DFT results

| Compound | Symmetry | Case | Functional | Remark | Result | experiment |
|---|---|---|---|---|---|---|
| La10Sn4O3 | I4/mmm | - | Ziman's formula (on r²SCAN's electron-phonon coupling, with PBEsol's spin-orbit correction) | - | rise of the phonon-limited resistivity with temperature at 300 K in r2SCAN, with any correction for spin-orbit coupling 0.352 % per K | - |
| PdSeS | P212121 | - | HSE06+D3 | - | computed least direct gap 1.49 eV; density 6.13 g/cm³; energy above competing phases 11 meV/atom | PdSeS (alloy, Pbca): band gap 0.65 eV |
| Sc3TlN | Pm-3m | - | r2SCAN meta-GGA | - | root-mean-square Fermi velocity 3.54 10⁵ m/s | - |
| Ti6CSe2 | P-62m | - | r2SCAN meta-GGA | - | volume 14.3 Å³/atom | - |
| Zn2NiTa2O8 | C2/c | - | HSE06 hybrid DFT | - | computed least direct gap 5.09 eV; computed band gap with spin-orbit coupling 4.75 eV | - |
| La2MgPdO6 | P2_1/c | - | Slack's formula on r²SCAN's elastic constants | - | lattice thermal conductivity at 300 K by Slack's formula 6.4 W/(m K) | - |
| Cu2CdIn2Se5 | C2221 | - | r2SCAN meta-GGA | - | formation energy -0.59 eV/atom | - |
| Ti3Mn2In | P4/mmm | - | Meep, on r²SCAN | - | wire-grid extinction ratio at 365 nm 39.0 dB; wire-grid transmittance at 365 nm 66 % | - |
| Cr2Si4O11 | P-1 | temperature: 300 | Boltzmann equation in PET-OMat, on a structure that the potential relaxed and DFT didn't | - | mean lattice thermal conductivity at 300 K by the Boltzmann equation in a learned potential 2.61 W/(m K); lattice thermal conductivity in its best direction at 300 K by the Boltzmann equation in a learned potential 3.11 W/(m K); lattice thermal conductivity in its worst direction at 300 K by the Boltzmann equation in a learned potential 2.15 W/(m K); ratio of the best direction's lattice thermal conductivity to the worst's at 300 K by the Boltzmann equation in a learned potential 1.45; mean lattice thermal conductivity with one isotope of each element at 300 K by the Boltzmann equation in a learned potential 2.62 W/(m K); mean width of the phonons, as a share of their frequency, at 300 K by the Boltzmann equation in a learned potential 2.80 % | - |
| In3SbTe2 | Immm | - | r²SCAN+rVV10 | - | bulk modulus 54 GPa | - |
| CoAl3O6 | R3 | - | r2SCAN meta-GGA | - | shear modulus 164 GPa; Young's modulus 405 GPa | - |
| anti-Ruddlesden–Popper Ca4As2O | I4/mmm | - | PBEsol, on the structure from r²SCANh, of the electrons alone, at long wavelengths | - | refractive index in PBEsol 2.857; birefringence in PBEsol 0.143 | - |
| Mn2Pd5Zn | Cmmm | (100) surface | r2SCAN meta-GGA | - | surface energy 1.61 J/m2 | - |
| Ca2Hf7O16 | R-3 | temperature: 300, mass of: Ca, mass: 87.6 | Boltzmann equation in the hybrid HSE06, with Ca's mass set to 87.6 | - | share of the lattice thermal conductivity that is tunnelling between modes at 300 K by the Boltzmann equation in HSE06, with one element's mass changed 15.25 %; share of the heat-carrying phonons' scattering that is by four-phonon collisions at 300 K by the Boltzmann equation in HSE06, with one element's mass changed 6.2 %; free path beyond which half of the heat is carried at 300 K by the Boltzmann equation in HSE06, with one element's mass changed 36.1 nm; lattice thermal conductivity along a at 300 K by the Boltzmann equation in HSE06, with one element's mass changed 4.37 W/(m K); lattice thermal conductivity along b at 300 K by the Boltzmann equation in HSE06, with one element's mass changed 4.37 W/(m K); lattice thermal conductivity along c at 300 K by the Boltzmann equation in HSE06, with one element's mass changed 4.10 W/(m K) | - |
| Ge2Te3 | P-1 | gap: own, wavelength: 365, period: 100, width: 30, height: 150 | r²SCAN+rVV10, with independent particles | - | film's refractive index n at 365 nm 3.12; film's extinction coefficient k at 365 nm 1.67 | - |
| Ga4V2O9 | C2/m | gap: own, wavelength: 589, thickness: 30 | r²SCAN+U | - | computed height of the onset of absorption above the band gap 0.12 eV; computed Kane energy of the transition across the least direct gap 0.00 eV; refractive index at 589 nm 2.06; birefringence at 589 nm 0.069 | - |
| Cs2GeSe3 | C2/m | (11-2) surface | r²SCAN+rVV10 | - | surface energy 0.27 J/m2 | - |
| AlTiN2(10-14) slab | R-3m | - | r2SCAN meta-GGA | - | work function 2.68 eV | - |
| CsAlS2 | C2/c | - | HSE06 hybrid DFT | - | computed band gap 4.25 eV | - |
| AlSbO3 | R-3 | - | DD-r²SCANH with spin-orbit coupling | - | computed band gap 4.86 eV | - |
| hexagonal InGaO3 | - | - | a photodiode's simulation (drift-diffusion, with HSE06's gap and AMSET on r²SCAN's bands) | for evenly absorbed light, since the calculation absorbs none | photodiode bandwidth 0.91 GHz; saturation current density 204.5 A/cm² | - |
| NdMo6Se4S4 | R3 | without spin polarization | r²SCAN+rVV10 | 4f levels left out | computed band gap 0.00 eV | - |
| RaSr3Ti4O12 | P4/mmm | - | r²SCANh | - | magnetic moment 0.00 μB/atom | - |
| Sb2Si2Te5 | P-3m1 | - | r²SCAN+D4 | - | magnetic moment 0.00 μB/atom | - |
| Dy2Pd2Ga | C2/c | - | linear response in r²SCAN | - | electron-phonon coupling λ in r2SCAN 0.49 | - |
| Ru2Si | Pnma | - | optB86b-vdW | - | density 9.73 g/cm³; energy above competing phases 39 meV/atom; states at Fermi level 0.77 per eV per atom | density 9.749 g/cm³ (X-ray) |
| K2Al2Te3S | C2 | - | r²SCAN+rVV10 | - | volume 32.6 Å³/atom | - |
| ZrNbO4 | C2/m | - | r2SCAN meta-GGA | - | electron-phonon coupling λ with 0.05 electrons per atom in r2SCAN 0.53; logarithmic mean energy of the phonons that couple with 0.05 electrons per atom in r2SCAN 25.9 meV; superconducting temperature by anisotropic theory with 0.05 electrons per atom in r2SCAN 4.4 K; superconducting temperature with 0.05 electrons per atom in r2SCAN 4.0 K | - |
| Y6Ga2Al | Immm | - | r2SCAN meta-GGA | - | formation energy -0.48 eV/atom | - |
| LaMnInO5(111) slab | Pbam | - | r²SCAN+U | - | surface energy 1.28 J/m2 | - |
| Mg5SeS4 | I4/mmm | carriers: electrons | HSE06 with spin-orbit coupling where it matters, over all directions | - | electron effective mass 0.34 m_e | - |
| LaGa2H2 | P-3m1 | - | r2SCAN meta-GGA | - | bulk modulus 76 GPa | - |